{"formula": "hexacelsian (barium aluminosilicate)", "sg": "P-3", "xc": "an estimate of Ce³⁺'s light (r²SCAN+U ΔSCF and a learned potential's force constants, scaled to measurement)", "estimated energy of Ce³⁺'s 5d-4f emission [eV]": 4.20}
{"formula": "Hf2Zr2N3 (101) surface", "sg": "C2/m", "xc": "DFT-PBEsol", "work function [eV]": 3.03}
{"formula": "CaHg2", "sg": "P6/mmm", "xc": "r²SCAN+rVV10, for its lowest face", "surface energy [J/m²]": 0.80, "work function [eV]": 3.38}
{"formula": "Cs2(SH)I", "sg": "P21/m", "xc": "hybrid DFT (HSE06)", "computed band gap [eV]": 4.54}
{"formula": "CaTi3O7", "sg": "Pnma", "xc": "DFT (r2SCAN)", "computed band gap [eV]": 3.32}
{"formula": "MgSn2O5", "sg": "Cmcm", "xc": "an optimally tuned hybrid with spin-orbit coupling", "computed band gap [eV]": 4.63}
{"formula": "chalcopyrite copper indium telluride (102) surface", "xc": "r²SCAN+rVV10", "surface energy [J/m2]": 0.51}
{"formula": "Sr16Ge16O47S", "sg": "I4/mmm", "xc": "r²SCAN, over all directions", "electron effective mass [m_e]": 0.18}